1. Sn2C3Si3 (#35): GGA-PBEsol average volume per atom 16 Å³ per atom
2. silicon phosphide (#166), P = 4.5 GPa: r2SCAN+D3(BJ) average volume per atom 18 Å³ per atom [observed: SiP (Cmc21) at ambient pressure: volume 20.64 Å³/atom (293 K, diffraction)]
3. LiNaGeF6 (#149): PBEsol+D3(BJ) average volume per atom 12 Å³ per atom
4. CuAlSTe (I212121): GGA-PBEsol average volume per atom 22 Å³ per atom
5. Cu2ScMg (#225): r²SCAN average volume per atom 16 Å³ per atom
6. La2BiAs (R-3m): r²SCAN average volume per atom 33 Å³ per atom
7. GaAcLi2Se3S (#8): SCAN+rVV10 average volume per atom 23 Å³ per atom
8. Cu2ScCaSi2 (#164): GGA-PBEsol average volume per atom 17 Å³ per atom
9. Sr2Ca2Mg2P2BiSb (#8): PET-MAD-S 1.6 (machine-learned potential) average volume per atom 29 Å³ per atom
10. Ag3SO4F (#215): GGA-PBEsol average volume per atom 14 Å³ per atom
11. orthorhombic perovskite potassium niobate: r2SCAN+D3(BJ)-ATM average volume per atom 13 Å³ per atom [observed: volume 12.94 Å³/atom (diffraction)]
12. NiRuMo2 (#65): GGA-PBEsol average volume per atom 14 Å³ per atom
13. PbGe3C2 (#156), P = 5 GPa: r²SCAN average volume per atom 17 Å³ per atom
14. Sn2Zn4CdMg5 (#139), (001) plane strained biaxially by +2.4%: HSE average volume per atom 21 Å³ per atom
15. Sn2Ge7Si (P1): HSE average volume per atom 25 Å³ per atom
16. Cu2TeCl6 (#148): HSE06+D3 average volume per atom 25 Å³ per atom
17. Heusler AlRu2Nb, (001) plane strained biaxially by +0.5%: HSE average volume per atom 14 Å³ per atom [observed: unstrained AlRu2Nb (Fm-3m): volume 14.43 Å³/atom (diffraction)]
18. GaAl4P2As3 (I-4m2), -1.5% uniaxial strain along [110]: DFT-LDA average volume per atom 21 Å³ per atom
19. La2CN2O2 (P-3m1): TM average volume per atom 16 Å³ per atom
20. silver (#225), (110) plane strained biaxially by +0.75%: r²SCAN average volume per atom 17 Å³ per atom [observed: unstrained Ag (Fm-3m): volume 17.06 Å³/atom (diffraction)]
21. CdZnSSe (#8), P = 1 GPa: r²SCAN average volume per atom 24 Å³ per atom
22. Ga5Al3Si4O20 (#1): SevenNet-0 (machine-learned potential) average volume per atom 12 Å³ per atom
23. RhRu2ScB2 (#65): BLYP average volume per atom 13 Å³ per atom
24. Cu2CaSe2 (#164): OFR2 average volume per atom 19 Å³ per atom